## SrZnOTe (space group P63mc), -0.75% biaxial strain in the (10-10) plane
PBEsol results
εs: 11.6

## hexagonal ZnS (space group P6_3mc), under biaxial strain of +3% in the (0001) plane, other dimensions fixed
r²SCAN results
εs: 9.4
experimental value: unstrained ZnS (F-43m): static permittivity = 8.9 (300 K, oscillator fit to infrared reflectivity)

## orthorhombic Zn4SSe2Te (space group Pmm2)
r²SCAN+D3(BJ)-ATM results
εs: 9.6

## trigonal MgCd2HgS4 (space group P3m1)
PBEsol results
remark: doubtful
εs: 10.9

## monoclinic PbZn4Te2Se3 (space group Cm)
r²SCAN results
εs: 11.6

## orthorhombic MgGeN2 (space group Pna2_1)
PBEsol results
εs: 9.3

## rhombohedral Zn2InGa3O8 (space group R-3m)
PBEsol results
εs: 11.8

## In4GaP5 (space group I-4)
r²SCAN+D3(BJ)-ATM results
remark: doubtful
εs: 12.4